Calculated properties

formula	symmetry	case	method	remark	result	lab value
MoReSe4	-	ultrathin sheet, +0.8% uniaxial strain in its plane, at right angles to a shortest lattice vector	DFT (PBE)	-	work function Φ 4.36 eV	-
BiGaO3	C2/m	-	DFT (PBEsol)	-	volumetric mass density 7.561 g/cm³; average nearest-neighbor distance 1.938 Å; a 13.77 Å; unit-cell parameter b 3.343 Å; length of lattice vector c 6.283 Å; β (conventional cell) 97.05 °	-
FePtNi2	Cmmm	-	WC	-	calculated VBM–CBM gap 0.00 eV	-
HgZnSTe	Pmm2	-	Stillinger-Weber (force field)	-	V/N 26.4 Å^3/atom	-
TiFe6Ge6	P6/mmm	-	DFT (PBEsol)	-	density of states within about 0.4 eV of the Fermi energy 0.939 states/eV per atom; near-EF spin polarization -20.77 %; maximum atom-resolved spin moment 1.767 μB	ordered moment = 1.68 μB (for Fe, 2 K, powder neutron diffraction)
CdSnO2	P4mm	on the lattice of ZnSnO2	HSE06@PBE	-	calculated VBM–CBM gap 1.03 eV	-
6H-silicon carbide	P63mc	started as P63mc (form 2)	PBE+D3(BJ)	-	calculated minimum direct energy gap 3.127 eV	SiC (cubic, F-43m): smallest direct gap = 6.0 eV (300 K)
pyrite-type magnesium ditelluride	-	+3% biaxial strain in the (111) plane	DFT (r2SCAN)	-	V/N 30.8 Å^3/atom	unstrained MgTe2 (Pa-3): volume = 28.89 Å³/atom (diffraction)
LuReNiAl	F-43m	-	DFT (PBEsol)	-	V/N 15.4 Å^3/atom	-
Hf2PtS5Se	-	ultrathin sheet, +1% uniaxial strain in its plane, at right angles to a shortest lattice vector	HSE06@PBE	-	calculated minimum direct energy gap 2.102 eV	-
VNbCN	P-6m2	-	DFT (PBEsol)	-	minimum optical phonon frequency ω_min at the Γ point (imaginary modes negative) 241.6 cm^-1	-
GeSi7	P-43m	-1% uniaxial strain along [111]	GFN1-xTB (tight binding)	-	minimum optical phonon frequency ω_min at the Γ point (imaginary modes negative) 98.01 cm^-1	-
Mo2SSe2Te	P3m1	+0.8% biaxial strain in the (0001) plane	DFT (LDA)	-	energy relative to the unstrained structure 1.588 meV/atom; avg. in-plane stress (+ = tension) 1.788 GPa	-
Co3Al4	C2/m	-	DFT (PBEsol)	-	V/N 12.4 Å^3/atom	-
Ga5As4Sb	Cm	+1.5% uniaxial strain along [010]	PET-OMat-S (machine-learned potential)	-	V/N 25.2 Å^3/atom	-
Mg2TiGeO6	R3	at 15 GPa	DFT (PBEsol)	-	conduction-band effective mass 1.54 m_e	-
MgCd4O5	Cm	-	PET-OMAD-S+D3(BJ) (machine-learned potential)	-	V/N 14.9 Å^3/atom	-
Ce2HfO6	P-3m1	-	DFT (PBEsol)	-	V/N 12.3 Å^3/atom	-
Ga3AlN4	Cm	+2% biaxial strain in the (100) plane	PET-MAD-S 1.6 (machine-learned potential)	-	energy relative to the unstrained structure 11.95 meV/atom; avg. in-plane stress (+ = tension) 8.287 GPa	-
In2GaAl2P5	Cm	-	DFT (PBE)	-	harmonic mean of the directional hole effective masses 0.249 m_e	-
iron thiogallate (FeGa2S4)	P-42m	-	PET-OMat-S (machine-learned potential)	not the ground state	V/N 21.2 Å^3/atom	FeGa2S4 (P-3m1): volume = 19.91 Å³/atom (diffraction)
Mn2AlNbS6	R3	-	revPBE	-	density of states within about 0.2 eV of the Fermi energy 0.312 states/eV per atom; near-EF spin polarization -86.78 %; maximum atom-resolved spin moment 3.792 μB	-
Co2PCl	P-4m2	-	PET-OMat-S (machine-learned potential)	-	compression modulus 77 GPa	-
wurtzite cadmium selenide	P63mc	+1.5% biaxial strain in the (0001) plane	vdW-DF-C09	-	calculated minimum direct energy gap 0.618 eV	unstrained CdSe (α, P63mc): band gap = 1.74 eV (298 K)